{"formula": "Al2PAs", "sg": "P-4m2", "xc": "PBEsol", "remark": "without LO-TO splitting", "ω_max(Γ) [cm⁻¹]": 414}
{"formula": "AuIn2", "sg": "Fm-3m", "xc": "PBEsol", "remark": "without LO-TO splitting", "ω_max(Γ) [cm⁻¹]": 122}
{"formula": "alpha-Sn", "sg": "Fd-3m", "case": "+3% (001) biaxial strain", "xc": "GFN1-xTB (tight binding)", "remark": "without LO-TO splitting", "ω_max(Γ) [cm⁻¹]": 211, "lab value": "Sn (diamond cubic (alpha-Sn), Fd-3m): highest zone-centre phonon = 198 cm⁻¹ (film, 300 K, Raman spectroscopy)"}
{"formula": "LiBeAs", "sg": "P4/nmm", "xc": "PET-OMAD-S (machine-learned potential)", "remark": "without LO-TO splitting", "ω_max(Γ) [cm⁻¹]": 558}
{"formula": "delafossite CuAlO2", "sg": "R-3m", "xc": "PBEsol", "remark": "without LO-TO splitting", "ω_max(Γ) [cm⁻¹]": 757, "lab value": "highest zone-centre phonon = 767.2 cm⁻¹ (rhombohedral delafossite, Raman spectroscopy)"}
{"formula": "ScAg2Al", "sg": "Fm-3m", "xc": "PBEsol", "remark": "without LO-TO splitting", "ω_max(Γ) [cm⁻¹]": 239}
{"formula": "AlBNP", "sg": "R3m", "xc": "PET-OMAD-S (machine-learned potential)", "remark": "without LO-TO splitting", "ω_max(Γ) [cm⁻¹]": 830}
{"formula": "NiB", "sg": "Cmcm", "case": "+3% biaxial (001) strain at constant perpendicular cell length", "xc": "r2SCAN", "remark": "without LO-TO splitting", "ω_max(Γ) [cm⁻¹]": 764}
{"formula": "fluorite-type PtSn2", "sg": "Fm-3m", "xc": "PET-OMAD-S (machine-learned potential)", "remark": "without LO-TO splitting", "ω_max(Γ) [cm⁻¹]": 142}
{"formula": "hexagonal Na3P", "case": "+1% (0001) biaxial strain", "xc": "PET-MAD-S 1.6 (machine-learned potential)", "remark": "without LO-TO splitting", "ω_max(Γ) [cm⁻¹]": 231}
{"formula": "ZnSiO3 ilmenite", "xc": "PET-OMAD-S (machine-learned potential)", "remark": "without LO-TO splitting", "ω_max(Γ) [cm⁻¹]": 765}
{"formula": "SrAg2Si2", "sg": "I4/mmm", "xc": "PBEsol", "remark": "without LO-TO splitting", "ω_max(Γ) [cm⁻¹]": 404}
{"formula": "Au2S", "sg": "Pn-3m", "case": "-1% (001) biaxial strain", "xc": "PBEsol", "remark": "without LO-TO splitting", "ω_max(Γ) [cm⁻¹]": 413}
{"formula": "Au2CuIn", "sg": "P-6m2", "xc": "PBEsol", "remark": "without LO-TO splitting", "ω_max(Γ) [cm⁻¹]": 206}
{"formula": "full-Heusler HfPd2Ga", "xc": "LDA", "remark": "without LO-TO splitting", "ω_max(Γ) [cm⁻¹]": 155}
{"formula": "InAl2N3", "sg": "P3m1", "xc": "PET-OMAD-S (machine-learned potential)", "remark": "without LO-TO splitting", "ω_max(Γ) [cm⁻¹]": 777}
{"formula": "CsCl-type CsBr", "xc": "PET-OMAD-S (machine-learned potential)", "remark": "without LO-TO splitting", "ω_max(Γ) [cm⁻¹]": 67, "lab value": "highest zone-centre phonon = 76.39 cm⁻¹ (measured phonon dispersion)"}
{"formula": "CdCl2", "sg": "R-3m", "xc": "PBE+D3(BJ)", "remark": "without LO-TO splitting", "ω_max(Γ) [cm⁻¹]": 224}
{"formula": "rocksaline MgMoN2", "case": "+1% (0001) biaxial strain", "xc": "PBEsol", "remark": "without LO-TO splitting", "ω_max(Γ) [cm⁻¹]": 769}
{"formula": "A15 Ta3Au", "sg": "Pm-3n", "xc": "PET-OMAD-S (machine-learned potential)", "remark": "without LO-TO splitting", "ω_max(Γ) [cm⁻¹]": 231}
{"formula": "rock-salt TaC", "sg": "Fm-3m", "xc": "PBEsol", "remark": "without LO-TO splitting", "ω_max(Γ) [cm⁻¹]": 563}
{"formula": "antiperovskite Sc3AlC", "sg": "Pm-3m", "xc": "PBEsol", "remark": "without LO-TO splitting", "ω_max(Γ) [cm⁻¹]": 461}
{"formula": "Cs2PdC2", "sg": "P-3m1", "xc": "PBEsol", "remark": "without LO-TO splitting", "ω_max(Γ) [cm⁻¹]": 1824, "lab value": "highest zone-centre phonon = 1841 cm⁻¹ (powder, Raman)"}
{"formula": "KTlO2", "sg": "R-3m", "xc": "PET-OMAD-S (machine-learned potential)", "remark": "without LO-TO splitting", "ω_max(Γ) [cm⁻¹]": 412}
{"formula": "Ru2IrNi", "sg": "P-6m2", "xc": "PBEsol", "remark": "without LO-TO splitting", "ω_max(Γ) [cm⁻¹]": 264}
{"formula": "RuNiSi2", "sg": "P4/mmm", "xc": "PET-OMat-S (machine-learned potential)", "remark": "without LO-TO splitting", "ω_max(Γ) [cm⁻¹]": 434}
{"formula": "InP", "case": "+2% [111] uniaxial strain", "xc": "PBEsol", "remark": "without LO-TO splitting", "ω_max(Γ) [cm⁻¹]": 293, "lab value": "unstrained InP (zincblende, F-43m): highest zone-centre phonon = 308.2 cm⁻¹ (4.2 K, quoted from earlier work)"}
{"formula": "alpha-ZrSi", "sg": "Pnma", "xc": "PET-OMAD-S (machine-learned potential)", "remark": "without LO-TO splitting", "ω_max(Γ) [cm⁻¹]": 391}
{"formula": "RuAl2", "sg": "Fddd", "xc": "PET-OMAD-S (machine-learned potential)", "remark": "without LO-TO splitting", "ω_max(Γ) [cm⁻¹]": 458}
{"formula": "La3ScN", "sg": "Pm-3m", "xc": "PBEsol", "remark": "without LO-TO splitting", "ω_max(Γ) [cm⁻¹]": 259}
{"formula": "HfSiC2", "sg": "P-4m2", "xc": "PBEsol", "remark": "without LO-TO splitting", "ω_max(Γ) [cm⁻¹]": 745}
{"formula": "CaC2", "sg": "I4/mmm", "case": "+2.4% biaxial (100) strain at constant perpendicular cell length", "xc": "PET-OMAD-S (machine-learned potential)", "remark": "without LO-TO splitting", "ω_max(Γ) [cm⁻¹]": 1835, "lab value": "unstrained CaC2 (I4/mmm): highest zone-centre phonon = 1860 cm⁻¹ (powder)"}